Experimentally, unstrained NbP (non-centrosymmetric tetragonal, I41md) has a = 3.335, c = 11.379 Å (300 K, powder XRD). Experimentally, unstrained NbP (tetragonal, I41md) has a density of 6.5 g/cm³ (298 K). According to r2SCAN meta-GGA, tetragonal NbP (niobium phosphide) (space group No. 109) (+1.6% uniaxial deformation along [110]) has a lattice constant a of 3.363 Å, a c lattice constant of 11.37 Å, a theoretical density of 6.402 g/cm3, a mean nearest-neighbor separation of 2.537 Å, a shortest center-to-vertex distance in the Nb coordination polyhedron of 2.537 Å and a d$_{max}$ from Nb to its first coordination shell of 2.573 Å.
At the DFT (PBEsol) level, monoclinic BaTiO$_3$ (barium titanium oxide) (space group No. 6) (remark: doubtful) shows a lattice constant a of 3.967 Å, a c lattice constant of 4.071 Å, a mean nearest-neighbor separation of 2.087 Å, a shortest center-to-vertex distance in the O coordination polyhedron of 1.840 Å and a d$_{max}$ from O to its first coordination shell of 2.000 Å.
According to DFT (PBEsol), a sheet of Zn2FeO6 has a mean nearest-neighbor separation of 1.883 Å, a z$_{max}$ − z$_{min}$ of the atomic positions of 1.922 Å, a lattice constant a of 5.103 Å and a mean bond length between the Zn site and its 6 nearest neighbours of 2.011 Å.
According to DFT (PBE), B2 TiRu (P = 3 GPa) has a N(E) within ~0.2 eV of E$_F$ of 0.271 states/eV per atom, a Fermi velocity averaged over the Fermi surface of 6.450 10⁵ m/s, a directionally averaged bare plasma frequency of 4.812 eV and an orientation-averaged ρλ product of 15.13 10⁻¹⁶ Ω m².
At the DFT (PBE) level, trigonal NbSi$_5$C$_3$Ge$_3$ (space group No. 156) shows a formation energy per atom of 0.34 eV/atom.
At the DFT-LDA level, hexagonal WN (tungsten nitride) (space group No. 186) (under biaxial strain of +3% in the (0001) plane, other dimensions fixed) shows a N(E) within ~0.2 eV of E$_F$ of 0.781 states/eV per atom and a Fermi velocity averaged over the Fermi surface of 3.491 10⁵ m/s.
According to DFT (PBE), rhombohedral Cd$_2$SnSiO$_6$ (space group No. 146) (lattice parameters set to Mg$_2$SnSiO$_6$ values) (remark: doubtful) has a direction-averaged hole mass m$_h$ (harmonic mean) of 1.888 mₑ.
At the SevenNet-0+D3(BJ) (machine-learned potential) level, monoclinic In$_3$Se$_2$S (space group No. 8) ((001) in-plane biaxial strain of +1.5%) shows a volume of 29.1 Å^3/atom.
Experiment gives HgIn (R-3m) a volume of 24.34 Å³/atom (diffraction). According to DFT (PBE), HgIn (space group R-3m) has a volume of 27.3 Å^3/atom.
At the DFT (PBE) level, orthorhombic CdBiS$_2$Cl (space group No. 62) shows a theoretical direct band gap of 1.991 eV.
At the r2SCAN meta-GGA level, trigonal Cd$_2$SnSe$_3$ (cadmium tin selenide) (space group No. 164) shows a theoretical band gap of 0.00 eV.
At the DFT (PBE) level, hexagonal YMn3CoB (space group P6/mmm) shows a total magnetic moment per atom of 1.13 μB/atom.
According to DFT (PBE), rhombohedral CdSnTe$_3$ (cadmium tin telluride) (space group No. 160) (+4.5% strain along [1-100], no Poisson relaxation) has a mean nearest-neighbor separation of 2.981 Å, a shortest center-to-vertex distance in the Cd coordination polyhedron of 2.910 Å and a d$_{max}$ from Cd to its first coordination shell of 3.962 Å.
At the DFT (PBE) level, hexagonal Ta$_2$Nb$_3$N$_5$ (tantalum niobium nitride) (space group No. 187) (remark: doubtful: it includes the strain energy of another functional's geometry) shows a formation energy per atom of -1.35 eV/atom.
According to DFT-LDA, cubic KMgLaMoO$_6$ (space group No. 216) (remark: doubtful) has a direction-averaged hole mass m$_h$ (harmonic mean) of 1.502 mₑ.
At the LDA (VWN) level, HgBe3S2Se2 (space group Pmm2) (+2% biaxial strain in the (010) plane) shows a direction-averaged hole mass m$_h$ (harmonic mean) of 0.630 mₑ.
At the DFT (PBEsol) level, tetragonal SrRuO$_3$ (strontium ruthenium oxide) (space group No. 140) ((001) in-plane biaxial strain of -3%) (remark: doubtful) shows an E(ε) − E(0) of 21.24 meV per atom and an average in-plane stress (tensile positive) of -8.518 GPa.
According to PW91, orthorhombic CdZn$_2$O$_3$ (cadmium zinc oxide) (space group No. 44) (remark: doubtful: it includes the strain energy of another functional's geometry) has a formation energy per atom of -1.47 eV/atom.
At the PET-OMat-S (machine-learned potential) level, orthorhombic HfSnO$_4$ (hafnium tin oxide) (space group No. 65) (P = 2.5 GPa) shows a volume of 12.5 Å^3/atom.
As measured, SiO2 (P41212) has a volume of 14.35 Å³/atom (diffraction). According to MACE-MPA-0 (machine-learned potential), low cristobalite (SiO$_2$) has a volume of 15.5 Å^3/atom.
In experiments on CuCNS (R3m), a = 3.857, c = 16.449 Å (3-layer polytype, powder X-ray diffraction). In experiments on CuCNS (orthorhombic, Pbca), the density is 2.98 g/cm³. According to DFT (PBEsol), rhombohedral β-CuCNS has a lattice constant a of 3.761 Å, a c lattice constant of 16.30 Å, a theoretical density of 3.033 g/cm3 and a mean nearest-neighbor separation of 1.468 Å.
At the GFN1-xTB (tight binding) level, hexagonal WMo$_3$S$_8$ (tungsten molybdenum sulfide) (space group No. 194) (remark: doubtful: it relaxed to a cell whose proportions differ from the given one's by over 8%) shows a direction-averaged hole mass m$_h$ (harmonic mean) of 0.920 mₑ, a modulus of rigidity (Hill average) of 27.83 GPa, a modulus of elasticity (Hill average) of 71.51 GPa, a highest zone-center phonon frequency of the computed cell of 421.9 cm⁻¹, an energy per atom referenced to the Pmm2 atomic arrangement of -0.285 meV per atom and a Poisson's ratio (Hill) of 0.285.
Experimentally, unstrained LiBiO3 (Pccn) has a band gap of 1.63 eV. At the HSE06@PBE level, rhombohedral LiBiO$_3$ (lithium bismuth oxide) (space group No. 167) ((0001) in-plane biaxial strain of -2%) shows a theoretical band gap of 1.80 eV.
According to DFT (PBEsol), monoclinic BaSrTi$_2$O$_6$ (barium strontium titanium oxide) (space group No. 8) (remark: doubtful) has a direction-averaged hole mass m$_h$ (harmonic mean) of 1.137 mₑ.